GGA-PBEsol predicts that InBN2 (P3m1, #156) (on the lattice of GaBN2) has a m_e* of 0.31 mₑ. Experiment gives NaGaTe2 (I4/mcm) at ambient pressure a = 8.22 Å. r²SCAN predicts that NaGaTe2 (I4/mcm) (at 1 GPa) has a unit cell dimension a of 8.125 Å, a unit cell dimension c of 6.797 Å, a volumetric mass density of 5.151 g/cm3, an average distance from each atom to its closest neighbor of 2.831 Å and a Ga-site bond length averaged over the 4 nearest neighbours of 2.641 Å.